DFT (r2SCAN) run on CN5Ti6 (space group C2/m), +1% (100) biaxial strain finished: electronic density of states near the Fermi level (within about 0.4 eV) = 0.356 states/eV per atom, energy relative to the unstrained structure = 3.364 meV/atom, mean in-plane normal stress in the tension-positive convention = 5.811 GPa
DFT-PBEsol run on cubic CZr finished: volume per atom = 13 Å³/atom; vs expt.: volume = 12.98 Å³/atom (298 K, diffraction)